Simulation summary

At the GGA-PBEsol level, ordered AlP0.5Sb0.5 (R3m, rhombohedral) (+2% (0001) biaxial strain, out-of-plane dimension fixed) shows a theoretical smallest direct gap of 0.260 eV.
According to Vashishta (force field), 14H-SiC (biaxially strained by +3% in the (10-10) plane) has an energy relative to the unstrained cell of 24.05 meV/atom and a mean in-plane stress, positive in tension of 11.72 GPa.
According to TPSS, Au3In3Sb2 (Pmm2, orthorhombic) has a density of states within about 0.2 eV of the Fermi level of 0.449 states/eV per atom.
According to LDA, Ga2PAs (P-4m2) (on the lattice of In2PAs) (remark: doubtful) has a shear modulus (Hill average) of 32.71 GPa, a Young's modulus (Hill average) of 66.09 GPa, an elastic constant C11 of 68.69 GPa, an elastic constant C12 of -5.08 GPa, an elastic constant C13 of 3.78 GPa and an elastic constant C33 of 60.06 GPa.
At the r²SCAN level, MnFeCo2 (P4mm, tetragonal) (-1% uniaxial deformation along [100]) shows a density of states within about 0.2 eV of the Fermi level of 0.772 states/eV per atom, a mean Fermi velocity of 3.163 10⁵ m/s, a spin polarisation near the Fermi level of -25.76 % and a largest spin moment on one atom of 2.903 μB.
According to optB88-vdW, HfZr2N3 (C2/m, monoclinic) (applied [100]–[010] shear of +4.5%) has a density of states within about 0.4 eV of the Fermi level of 0.309 states/eV per atom.
At the EAM (force field) level, FeCo2Pt (Cm) (-0.75% uniaxial strain along [001]) shows a volume of 12 Å³ per atom.
At the GGA-PBEsol level, ZnReS4 (P2/m, monoclinic) (external pressure of 9 GPa) shows a density of states within about 0.2 eV of the Fermi level of 0.439 states/eV per atom.
According to PBE+D3(BJ), ordered InSe0.5S0.5 (P3m1, trigonal) (external pressure of 1.5 GPa) has a change in volume of -4.462 %.
According to MACE-MPA-0 (machine-learned potential), Pt2Si (P-62m) has an energy of formation of -0.6 eV per atom. Measurements on Pt2Si (I4/mmm) find a formation enthalpy of -213 kJ/mol (298 K).
At the GGA-PBEsol level, a sheet of VReTe4 shows an ionization potential of 4.8 eV.
According to r²SCAN, Sn7Se6Te (C2/m, monoclinic) (remark: doubtful: it includes the strain energy of another functional's geometry) has an energy of formation of -0.4 eV per atom.
At the mBJ level, NaYZr2O6 (Fm-3m, cubic) shows a mean electron mass of 0.68 electron masses.
At the LDA (VWN)+SOC level, fluorite-type SrCl2 (Fm-3m, cubic) shows a theoretical band gap of 4.8 eV. When it is measured, the band gap is 7.5 eV.
At the GGA-PBEsol level, ordered PtGe0.25Si0.75 (Pm, monoclinic) (-0.5% uniaxial deformation along [010]) shows a theoretical band gap of 0.0 eV.
According to mBJ, LiAsO3 (R-3c, rhombohedral) (remark: doubtful) has a hole mass (harmonic mean over directions) of 2.198 m_e.
At the MACE-MPA-0 (machine-learned potential) level, Fe2CoPt3Ni2 (Pmm2) shows a bulk modulus of 216 GPa.
At the CHGNet 0.3.0 (machine-learned potential) level, ZnNiO2 (R-3m, rhombohedral) shows a volume of 10 Å³ per atom.
At the PBE+D3 level, ordered Ba0.5Ca0.5F2 (R-3m, rhombohedral) (biaxially strained by +0.75% in the (11-20) plane) shows a theoretical smallest direct gap of 6.745 eV.
According to GGA-PBE, ordered Sr0.5Ba0.5TiO3 (Fm-3m, cubic) has a shear modulus (Hill average) of 107.8 GPa, a Young's modulus (Hill average) of 265.9 GPa, a Poisson's ratio (Hill average) of 0.234, a longitudinal speed of sound in a polycrystal of 7.519 km/s and a transverse speed of sound in a polycrystal of 4.431 km/s.
At the GGA-PBE level, Hf2S (P63/mmc, hexagonal) shows a lattice constant a of 3.387 Å, a lattice constant c of 11.81 Å, a density of 11.01 g/cm³, a mean distance to the nearest neighbour of 2.634 Å, a shortest distance from Hf to its first shell of neighbours of 2.634 Å and a longest distance from Hf to its first shell of neighbours of 2.634 Å. Measurements on it find a = 3.377, c = 11.851 Å (powder, X-ray diffraction) and a density of 11 g/cm³ (x-ray).
According to LDA, MgZrRuGa (F-43m, cubic) has a density of states within about 0.2 eV of the Fermi level of 0.601 states/eV per atom and a mean Fermi velocity of 4.535 10⁵ m/s.
According to SevenNet-0 (machine-learned potential), PtZnSn2 (P-3m1, trigonal) (remark: without LO-TO splitting) has a top optical phonon of 222 cm⁻¹.
At the GGA-PBE level, AgCu3Ru2S6 (C2/m, monoclinic) shows an energy of formation of -0.1 eV per atom.